First-principles data

BaCaNb2O6 (P4/mmm) | MACE-MPA-0 (machine-learned potential) | volume 13.7 A^3/atom
AlBN2 (P-6m2) | HSE | calculated lowest direct bandgap 3.325 eV
LiPtInGa (F-43m) | GGA-PBEsol | ρ_calc 10.14 g/cm³ | mean distance to the closest neighbouring atom 2.740 angstrom | lattice parameter a 6.327 angstrom | mean distance d_avg of the 8 nearest atoms from the In site 2.740 angstrom
In2GaP3 (I-4m2) | GGA-PBEsol | lattice parameter a 4.046 angstrom | c lattice constant 17.26 angstrom | ρ_calc 4.612 g/cm³ | mean distance to the closest neighbouring atom 2.460 angstrom | minimum first-shell distance around In 2.524 angstrom | longest In bond length in the first coordination shell 2.531 angstrom
Ni3Cu3Al2 (P-4m2) | GGA-PBEsol | lattice parameter a 3.653 angstrom | c lattice constant 6.818 angstrom | ρ_calc 7.677 g/cm³ | mean distance to the closest neighbouring atom 2.481 angstrom | minimum first-shell distance around Ni 2.464 angstrom | longest Ni bond length in the first coordination shell 2.583 angstrom
Cd3MgCo2O6 (P31m) | r2SCAN+rVV10 (remark: not the ground state) | E_form -1.39 eV per atom
HfZr2TiO8 (P2), sheared by +1.5% between the [010] and [001] axes | r²SCAN (remark: doubtful) | hole effective mass mh* harmonically averaged over directions 2.928 m_e
WMoO4 (Cm), under an applied pressure of 3 GPa | DFT-LDA | hole effective mass mh* harmonically averaged over directions 0.420 m_e
InLiO (P4/mmm) | PW91 | volume 14.0 A^3/atom
NbCu (P-6m2) | MACE-MPA-0 (machine-learned potential) | volume 15.8 A^3/atom
TiMnFe4 (P-6m2) | MACE-MPA-0 (machine-learned potential) | volume 12.2 A^3/atom
Cr6AlSiC4 (P-6m2) | GGA-PBEsol | density of states within about 0.4 eV of the Fermi energy 0.992 states/eV per atom | degree of spin polarisation around EF 15.12 % | maximum spin magnetic moment on a single atom 0.836 Bohr magnetons
InGaSn2O6 (R3) | GGA-PBEsol | E_form -1.55 eV per atom
Li4PbSe2I2 (P4/mmm) | GGA-PBEsol | hole effective mass mh* harmonically averaged over directions 0.824 m_e | Voigt–Reuss–Hill shear modulus 11.14 GPa | Young's modulus (Voigt–Reuss–Hill average) 29.21 GPa | second-order elastic constant C11 42.72 GPa | second-order elastic constant C12 22.20 GPa
Nb2CB (R-3m), fixed Mo2CB cell | r²SCAN | mean distance to the closest neighbouring atom 2.205 angstrom | mean distance d_avg of the 6 nearest atoms from the Nb site 2.211 angstrom
rock-salt HfC (Fm-3m), +0.5% (110) biaxial strain | PET-MAD-S 1.6 (machine-learned potential) | strain energy 0.946 meV atom⁻¹ | average in-plane normal stress (+ tensile, − compressive) 2.437 GPa
YScGaN3 (P3m1), -3% biaxial strain parallel to (0001), zero out-of-plane strain | HSE | calculated bandgap 1.78 eV
InAlO3 (R32), R32 atomic arrangement with 12% mixed pairs | GGA-PBE | E_form -2.16 eV per atom
Cs3BiSbBr9 (P3m1), uniaxial [1-100] strain of +2.4%, laterally clamped | GGA-PBE | CBM effective mass 0.46 m_e
Hf5Pt3Si8 (Pm) | LAK | density of states within about 0.4 eV of the Fermi energy 0.322 states/eV per atom
SnSi7 (Cm), uniaxial [100] strain of +4.5%, laterally clamped | GFN1-xTB (tight binding) | strain energy 18.90 meV atom⁻¹ | stress along the uniaxial loading direction (positive for tension) 5.532 GPa
ZrVN2 (R-3m) | DFT-LDA | E_form -1.73 eV per atom
In3GaTe3Se (Immm), +2.4% uniaxial strain along [100], other dimensions held | PET-OMAD-S (machine-learned potential) | strain energy 3.441 meV atom⁻¹ | stress along the uniaxial loading direction (positive for tension) 1.587 GPa
Cd3Mg3S5Se (P3m1) | PET-OMat-S (machine-learned potential) | E_form -1.01 eV per atom
AuInF4 (Cmmm) | PBE+D3(BJ) | E_form -1.62 eV per atom
Mn2PCl (P3m1) | DFT-LDA | average Fermi velocity 1.586 10⁵ m/s | maximum spin magnetic moment on a single atom 3.876 Bohr magnetons
In2ScAlN4 (Pm), +2% (100) biaxial strain | GGA-PBEsol | strain energy 9.799 meV atom⁻¹ | average in-plane normal stress (+ tensile, − compressive) 5.705 GPa
MgGeCSe (R3m) | DFT-LDA | calculated bandgap 0.00 eV
MgYGaSnN4 (Pm), fixed MgInGaSnN4 cell | PET-OMat-S (machine-learned potential) | bulk modulus K 141 GPa
MgReSbBi (I4/mmm) | MACE-MPA-0 (machine-learned potential) | lowest zone-center optical phonon frequency (negative if imaginary) -95.32 cm⁻¹
Ba3B2As4 (P2_12_12_1), -1% (010) biaxial strain | GGA-PBEsol | lattice parameter a 4.719 angstrom | cell parameter along the b axis 13.60 angstrom | c lattice constant 16.72 angstrom | ρ_calc 4.540 g/cm³ | mean distance to the closest neighbouring atom 2.296 angstrom | minimum first-shell distance around As 1.862 angstrom
cubic CsPbF3, uniaxial strain ε = -0.75% along [001] | PET-MAD-S 1.6 (machine-learned potential) | volume 22.4 A^3/atom [experiment: unstrained CsPbF3 (Pm-3m): volume 22.12 Å³/atom (diffraction)]